MgSSeZn (P3m1, No. 156), +0.8% uniaxial strain along [0001] | vdW-DF-C09 | calculated electronic band gap 2.03 eV
SiGe (Cm), -0.8% biaxial strain in the (001) plane | GFN1-xTB (tight binding) | calculated electronic band gap 0.30 eV; vs experiment: Si0.5Ge0.5 (alloy, amorphous): optical gap = 1.45 eV (film, hydrogenated a-Si,Ge:H, about 50 at.% Ge, glow discharge, Tauc plot)
stannic sulfide (SnS<sub>2</sub>) (I-42d, No. 122), +2.4% shear strain between [001] and [110] | PBE0@PBE | calculated electronic band gap 3.22 eV; vs experiment: unstrained SnS2 (CdI2 type, berndtite, P-3m1): band gap = 2.2 eV
magnesium tin nitride (MgSnN<sub>2</sub>) (P3m1, No. 156), -3% biaxial strain in the (0001) plane, other dimensions held | WC | calculated electronic band gap 0.00 eV; vs experiment: unstrained MgSnN2 (alloy, Fm-3m): band gap = 2.3 eV
zincochromite (zinc chromite), spins ferromagnetic | DFT-PBEsol | calculated electronic band gap 0.78 eV
zinc-blende BP (F-43m) | DFT-HSE06 | calculated electronic band gap 2.15 eV; vs experiment: band gap = 2.0 eV (298 K)
C<sub>3</sub>Mo<sub>2</sub>W (P-6m2, No. 187), -2% uniaxial strain along [1-100] | DFT-PBEsol | calculated electronic band gap 0.00 eV
Na<sub>2</sub>PbSn (P6<sub>3</sub>/mmc, No. 194) | DFT-PBE | calculated electronic band gap 0.00 eV
CdZnSSe (Pmm2), +0.8% uniaxial strain along [001] | r²SCANh | calculated electronic band gap 1.93 eV; vs experiment: Cd0.5Zn0.5S0.5Se0.5 (wurtzite, P63mc): band gap = 2.45 eV (film, 300 K, optical transmission)
NaLiClBr (R3m), at 0.5 GPa | LAK | calculated electronic band gap 5.78 eV
B<sub>5</sub>GaN<sub>5</sub>P (P3m1, No. 156), +2.4% biaxial strain in the (0001) plane | MS2 | calculated electronic band gap 1.02 eV
C<sub>3</sub>Si<sub>2</sub>Sn (Cmc2<sub>1</sub>, No. 36) | PBE0@PBE | calculated electronic band gap 4.05 eV